{"compound": "(10-10)-oriented Sn2CuAu surface", "space_group": "P-3m1", "system": "slab thickness = 14.7 Å", "method": "PBEsol", "mean distance to the nearest neighbour [Å]": 2.641, "distance between the film's outermost nuclei [Å]": 13.02, "shortest distance between two atoms [Å]": 2.601}
{"compound": "tin dioxide (SnO2)", "space_group": "P3_221", "system": "(0001) facet, slab thickness = 8.5 Å", "measured": "SnO2 (rutile, P42/mnm): ionisation energy 8.5 eV", "method": "SCAN", "ionization energy [eV]": 7.9}
{"compound": "(11-20)-oriented SnPbSeTe surface", "space_group": "R3m", "system": "slab thickness = 4.4 Å", "method": "PBEsol", "ionization energy [eV]": 4.7}
{"compound": "(100)-oriented InNi2La2 surface", "space_group": "P4/mbm", "system": "slab thickness = 11.3 Å", "method": "PBEsol", "work function [eV]": 2.7}
{"compound": "PdNi", "system": "(110)-oriented film, approx. thickness: 8 Å, orientation: {100} (parent cubic basis), substitution: Cu for outermost Ni", "method": "r²SCAN", "net moment [μB/atom]": 0.4}
{"compound": "Sn2SiGeO8", "space_group": "Immm", "method": "HSE06", "calculated band gap [eV]": 3.7}
{"compound": "Al2TeSe", "system": "free-standing 2D crystal", "method": "PBEsol", "mean electron mass [m_e]": 0.43}
{"compound": "ferroelectric LiTaO3", "space_group": "R3c", "system": "(11-20) surface, 7.8 Å film", "method": "r2SCAN+rVV10", "ionization energy [eV]": 7.3}
{"compound": "(11-20)-oriented anti-CdCl2-type cesium oxide surface", "system": "slab thickness = 4.1 Å", "measured": "bulk Cs2O (R-3m): smallest direct gap 2.2 eV (powder, 4.2 K, optical absorption)", "method": "HSEsol", "calculated smallest direct gap [eV]": 1.669}
{"compound": "(110)-oriented InScYN3 surface", "space_group": "I4mm", "system": "slab thickness = 9.4 Å", "method": "HSE06", "electron affinity [eV]": 2.4}
{"compound": "(0001)-oriented Sn2W surface", "space_group": "P6_222", "system": "slab thickness = 12.5 Å", "method": "HSE06", "work function [eV]": 4.2}
{"compound": "Ga2In2PAs3", "space_group": "Cm", "method": "PET-MAD-S 1.6 (machine-learned potential)", "volume [Å³/atom]": 25}
{"compound": "palladium diarsenide (PdAs2)", "space_group": "C2/c", "system": "(001) facet, slab thickness = 5.3 Å", "method": "PBE", "calculated band gap [eV]": 0.0}
{"compound": "(010)-oriented TiHfSi2 surface", "space_group": "Pmn2_1", "system": "slab thickness = 19.9 Å", "method": "PBEsol", "mean distance to the nearest neighbour [Å]": 2.497, "distance between the film's outermost nuclei [Å]": 18.33, "shortest distance between two atoms [Å]": 2.389}
{"compound": "SnPbS3", "space_group": "R3m", "system": "substitutional In on the Pb site (InPb), doped with 14.3% indium, biaxially strained by +0.8% in the ordered crystal's own (0001) plane", "method": "LDA", "density of states within about 0.4 eV of the Fermi level [states/eV per atom]": 0.217}
{"compound": "(010)-oriented IrSbTe surface", "space_group": "Pca2_1", "system": "slab thickness = 12.8 Å", "method": "PBEsol", "calculated band gap [eV]": 0.4}